Simulation summary

When Hg3Mn2Se2Te3 (C2/m, #12) is calculated with PET-OMat-S (machine-learned potential), the formation energy from the elements is -0.15 eV/atom.

When Y2LaCaTe4 (P2/m, #10) is calculated with PET-OMAD-S (machine-learned potential), the formation energy from the elements is -1.46 eV/atom.

We ran MS-PBEl on MoCr3Al2C2 (P3m1) and found that its formation energy from the elements is -0.05 eV/atom.

We ran HSE06 on Mo2FePt9 (P4/mmm) and found that its formation energy from the elements is -0.31 eV/atom.

When NbTa2CrN4 (R3m, #160) is calculated with PBEsol (remark: doubtful: this method may have relaxed the cell to another structure than the given one), the formation energy from the elements is -0.97 eV/atom.

When NiMoV2 (P4/mmm, #123) is calculated with HSE06 (remark: doubtful: it includes the strain energy of another functional's geometry), the formation energy from the elements is -0.01 eV/atom.

We ran r2SCAN on Zn2SSe (Pmmn) and found that its formation energy from the elements is -0.59 eV/atom.

Experimentally, Cu3AsS4 (Pmn21) has a formation enthalpy of -172.2 kJ/mol, or -0.2231 eV/atom (powder, 298 K, EMF). When Cu3AsS4 (Pc, #7) is calculated with LDA (remark: doubtful: it includes the strain energy of another functional's geometry), the formation energy from the elements is -0.26 eV/atom.

We ran OFR2 on AlMg2 (C2/c, #15) and found that its formation energy from the elements is 0.03 eV/atom.

We ran MACE-MPA-0 (machine-learned potential) on Au3Ba2P3 (Immm, #71) and found that its formation energy from the elements is -0.58 eV/atom.

We ran SOGGA on U2NBiS2 (P-4m2, #115) (remark: doubtful: it includes the strain energy of another functional's geometry) and found that its formation energy from the elements is -0.56 eV/atom.

We ran rMS-RPBEl on DyLi3 (Fm-3m, #225) (remark: doubtful: the run may have ended in a false, metastable or unconverged electronic or spin state) and found that its formation energy from the elements is 0.24 eV/atom.

When Co5Al (P4/mmm) is calculated with HSE06 (remark: doubtful), the formation energy from the elements is -0.32 eV/atom.

When Sb2STe2 (Cm, #8) is calculated with rev-vdW-DF2, the formation energy from the elements is -0.15 eV/atom.

When Cs2CoF5 (P4/mmm) is calculated with r2SCAN+rVV10, the formation energy from the elements is -2.69 eV/atom.

When VSi4C5 (R3m, #160) is calculated with PBEsol, the formation energy from the elements is -0.12 eV/atom.